rhombohedral gallium(II) sulfide (R-3m), free-standing 2D crystal, 3 monolayers by HSE06@PBE => computed band gap 2.74 eV; vs measured: GaS (3-layer polytype, R-3m): band gap = 2.55 eV (film, room-temperature photoluminescence)
monoclinic MoSeTe (Cm), free-standing 2D crystal, 2 monolayers by HSE06@PBE => computed band gap 1.48 eV
B20-type manganese monogermanide by DFT (LDA) => computed band gap 0.00 eV; vs measured: band gap = 0 eV (a metal, no gap)
tetragonal Ca2TeSe (P4/mmm) by HSE06@PBE => computed band gap 2.59 eV
HfGeSi2O8 (I-4m2) by DFT (PBE) => computed band gap 1.64 eV
tetragonal RbCuTe (P4/nmm) by HSEsol => computed band gap 1.43 eV
(0001)-oriented beta-germanium nitride surface (P6_3/m), film thickness 6.2 Å by HSE06@PBE => computed band gap 2.40 eV
monoclinic Ge2Bi2S5 (Cm) by HSE03 => computed band gap 0.83 eV
(11-20)-oriented rhombohedral MgZnO2 surface (R-3m), film thickness 9.0 Å by DFT (PBE) => computed band gap 1.22 eV; vs measured: Mg0.5Zn0.5O (alloy): band gap = 4.5 eV (film, metastable solid solution)
(11-20)-oriented trigonal Na3Cl2I surface (P-3m1), film thickness 8.5 Å by hybrid DFT (HSE06) => computed band gap 4.37 eV
rhombohedral MgZn3O4 (R3m) by HSEsol => computed band gap 2.71 eV; vs measured: Mg0.25Zn0.75O (alloy, wurtzite, P63mc): band gap = 3.8 eV (film, 300 K, optical absorption)
(010)-oriented orthorhombic hafnium silicate surface (Cmmm), film thickness 9.8 Å by HSE06@PBE => computed band gap 3.05 eV; vs measured: bulk HfSiO4 (amorphous): band gap = 6.0 eV
(11-20)-oriented rhombohedral B2AsSb surface (R3m), film thickness 3.5 Å by DFT (LDA) => computed band gap 0.98 eV
(100)-oriented tetragonal Ga2AlAs3 surface (I-4m2), film thickness 10.2 Å by DFT (LDA) => computed band gap 0.76 eV
trigonal InAl2As3 (P3m1) by HSE06@PBE => computed band gap 1.34 eV
(11-20)-oriented hexagonal ZrNbN2 surface (P-6m2), film thickness 6.1 Å by DFT (PBE) => computed band gap 0.00 eV
3R-molybdenum diselenide by PBE0@PBE => computed band gap 1.84 eV; vs measured: MoSe2 (R3m): optical gap = 1.54 eV (nanostructure, 1 layer, photoluminescence)
orthorhombic tridymite (SiO2) (C2221), (110) surface, 13.2 Å film by HSE06@PBE => computed band gap 3.47 eV; vs measured: bulk SiO2 (α-quartz, P3121): band gap = 8.9 eV
TiTaC, thin film exposing the (11-20) face, roughly 9 angstroms thick by DFT (PBE) => computed band gap 0.00 eV
2H-LiNbS2 by HSE06@PBE => computed band gap 1.08 eV
(11-20)-oriented trigonal Cd2AsCl surface (P3m1), film thickness 6.7 Å by DFT (PBE) => computed band gap 1.04 eV
VNi2, thin film exposing the (001) face, approximately 8 Å thick, with Pt on the outermost Ni sites by DFT (r2SCAN) => computed band gap 0.00 eV
SnPtTeSSe2, free-standing 2D crystal by DFT (PBE) => computed band gap 0.95 eV
(001)-oriented tetragonal RuPd2NiGe2 surface (P-4m2), film thickness 19.5 Å by DFT (r2SCAN) => computed band gap 0.00 eV